First-principles data

Pt2Au4Ga [P4/mmm, no. 123] / DFT (r2SCAN) / root-mean-square Fermi velocity: 12.07 10⁵ m/s / plasma frequency along a: 7.16 eV / plasma frequency along b: 7.16 eV / plasma frequency along c: 8.50 eV
BeAlB [F-43m, no. 216] / DFT (r2SCAN) / magnetic moment: 0.00 μB/atom
MgNiGeO4 [Imma, no. 74] / r2SCAN+U+rVV10 / largest atomic moment: 1.69 μB / magnetisation: 0.00 T / lead of parallel spins over the best other order: -8 meV per magnetic atom
LaAuO2 [R-3m, no. 166] / r2SCANh / static dielectric constant: 12.4
Ag2CuSbTe4 [I-42m, no. 121], (1 0 1) surface / r2SCAN+rVV10 / surface energy: 0.33 J/m2
TiRe4N3 [P63/mmc, no. 194] / DFT (r2SCAN) / formation energy: -0.51 eV/atom
BaFeN3 [Amm2] / hybrid DFT (HSE06) / computed band gap: 0.50 eV
ordered In0.25Ga0.75N [P-43m, no. 215], temperature: 300 / hybrid DFT (HSE06) / lattice thermal conductivity in its best direction at 300 K by the Boltzmann equation in HSE06: 95.98 W/(m K) / mean lattice thermal conductivity with one isotope of each element at 300 K by the Boltzmann equation in HSE06: 108.65 W/(m K) / share of the heat-carrying phonons' scattering that is by four-phonon collisions at 300 K by the Boltzmann equation in HSE06: 4.0 % / free path beyond which half of the heat is carried at 300 K by the Boltzmann equation in HSE06: 252.8 nm / lattice thermal conductivity along a at 300 K by the Boltzmann equation in HSE06: 95.98 W/(m K) / lattice thermal conductivity along b at 300 K by the Boltzmann equation in HSE06: 95.98 W/(m K) [observed: In0.25Ga0.75N (alloy, P63mc): thermal conductivity 2.8 W/(m K) (film, 608 nm, 295 K, time-domain thermoreflectance)]